Simulation summary

When BaLaAlO₄ (I4mm) is calculated with DFT-LDA, the cell volume per atom is 13.1 Å^3/atom.
We ran PBE+D3(BJ) on CsRbF2 (P4/mmm) and found that its cell volume per atom is 22.6 Å^3/atom.
We ran DFT (PBE) on Zn₆S₂Se₃Te (P3m1) and found that its cell volume per atom is 23.6 Å^3/atom.
When zinc blende ZnS (F-43m) (+2% biaxial strain in the (001) plane) is calculated with PET-OMAD-S (machine-learned potential), the cell volume per atom is 19.5 Å^3/atom. As measured, unstrained ZnS (F-43m) has a volume of 19.09 Å³/atom (diffraction).